AlB3N2As2 (space group R3m) by BLYP → DOS within ~0.2 eV of E_F 0.023 states/eV per atom
CoSO4 (space group Cmcm), at 3 GPa by PET-OMat-S (machine-learned potential) → cell volume per atom 11 Å3/atom; vs measured: CoSO4 (Pnma) at ambient pressure: volume 11.45 Å³/atom (diffraction)
InAlGaP3 (space group Cm) by PET-MAD-S 1.6 (machine-learned potential) → wavenumber of the lowest-lying optical phonon at the Brillouin zone centre (negative if imaginary) 58.35 1/cm
L12 Fe3Ga (space group Pm-3m), -2.4% strain along [001], no Poisson relaxation by LAK → DOS within ~0.2 eV of E_F 0.434 states/eV per atom, mean magnitude of the group velocity on the Fermi surface 4.178 10⁵ m/s, spin polarization near the Fermi level -21.24 %, largest local spin magnetic moment μ_spin 2.659 μ_B; vs measured: unstrained Fe3Ga (Fm-3m): ordered moment 2.5 μB (for Fe)
W3MoSi8 (space group C2/m), uniaxially strained by -0.75% along [100] by GGA-PBEsol → cell volume per atom 13 Å3/atom
CdHg4ZnSe6 (space group Cm), on the lattice of CdHg4ZnS6 by HSE03 → theoretical E_g^dir 1.030 eV
Ti2N2O (space group Cmc21) by r2SCAN meta-GGA → formation enthalpy -2.0 eV/atom
In2AlN3 (space group Immm) by DFT-LDA → cell volume per atom 11 Å3/atom
IrPt3Ni4Si8 (space group Pm), uniaxially strained by +0.8% along [100] by SevenNet-0 (machine-learned potential) → cell volume per atom 14 Å3/atom
BaHfSbBi (space group R3m) by PET-MAD-S 1.6 (machine-learned potential) → formation enthalpy -0.8 eV/atom
AuIn4 (space group Ccce), +2% (010) biaxial strain by PET-MAD-S 1.6 (machine-learned potential) → elastic strain energy 2.745 meV per atom, average in-plane stress (tensile positive) 0.756 GPa
Ni2Cu3 (space group C2/m) by MACE-MPA-0 (machine-learned potential) → formation enthalpy 0.0 eV/atom
GeSn3S7Te (space group R3m) by SevenNet-0 (machine-learned potential) → wavenumber of the lowest-lying optical phonon at the Brillouin zone centre (negative if imaginary) 43.96 1/cm
Mn2SeTe (space group Cm), +1% biaxial strain in the (010) plane by GGA-PBEsol → longest center-to-vertex distance in the Te coordination polyhedron 2.679 angstrom, lattice strain perpendicular to the (010) planes -1.001 %
WC-type VN (space group P-6m2) by GGA-PBE → density ρ 6.263 g/cm3, mean nearest-neighbour distance 2.063 angstrom, unit-cell edge length a 2.741 angstrom, lattice parameter c 2.647 angstrom, closest interatomic contact involving vanadium 2.063 angstrom; vs measured: VN (face-centred cubic, Fm-3m): density 6.13 g/cm³
Mg3Pb3Zn2S8 (space group C2/m) by GGA-PBEsol (remark: doubtful: the cell isn't fully relaxed) → hole eff. mass (directional harmonic avg.) 0.372 m_e
BiSbI6, 2D sheet, uniaxial Δa/a_0 = +2%, with a the shortest lattice vector by revPBE → average electron effective mass 0.71 m_e
tetragonal WSi2 (space group I4/mmm) by SCAN → cell volume per atom 13 Å3/atom; vs measured: volume 13.48 Å³/atom (diffraction)
Ni2InBi (space group Pmn21), +3% biaxial strain in the (010) plane by GGA-PBE → theoretical electronic band gap 0.0 eV
Fe3Co4Ni2Si3 (space group P-3m1) by RPBE → DOS within ~0.4 eV of E_F 0.823 states/eV per atom, spin polarization near the Fermi level -48.75 %, largest local spin magnetic moment μ_spin 2.893 μ_B
In2GaSb3 (space group I-4m2) by r2SCAN meta-GGA (remark: without LO-TO splitting) → maximum zone-center phonon frequency (no LO-TO splitting) 210 1/cm
InN, +0.8% (0001) biaxial strain by GFN1-xTB (tight binding) → elastic strain energy 0.921 meV per atom, average in-plane stress (tensile positive) 1.058 GPa
Bi2Se (space group P-3m1), uniaxially strained by +1.2% along [11-20] by GFN1-xTB (tight binding) (remark: doubtful: it relaxed to a cell whose proportions differ from the given one's by over 8%) → elastic strain energy -21.53 meV per atom, uniaxial normal stress (compression negative) 0.281 GPa
Hf2Nb2CN3 (space group R-3m) by PET-MAD-S 1.6 (machine-learned potential) → C44 166.9 GPa, ν_H 0.267, polycrystalline longitudinal elastic wave velocity v_l 6.196 km s⁻¹, polycrystalline transverse sound velocity 3.495 km s⁻¹, θ_D from elastic constants 513.4 K